formula; symmetry; case; method; volume [A^3/atom]; experiment
Sc₃SbSe₂; Immm; at 0.5 gigapascals; HSE12s; 22; -
Li₂ZnCl₂Br₂; Cmmm; -; GGA-PBEsol; 20; -
Ga₇Sb₅As₂; R3m; at 2 gigapascals; r2SCAN meta-GGA; 26; -
O; Cmcm; at 6 GPa; SCAN+rVV10; 9; -
Cu₂TeF₆; R3̄; -; rVV10; 13; -
Ru₂IrNi₂Al₅; P4mm; +1.5% uniaxial deformation along [100]; r2SCAN meta-GGA; 13; -
LuAg2Al; Fm-3m; -; optB88-vdW; 19; -
AlAs; -; -; GGA-PBEsol; 23; volume = 22.67 Å³/atom (diffraction)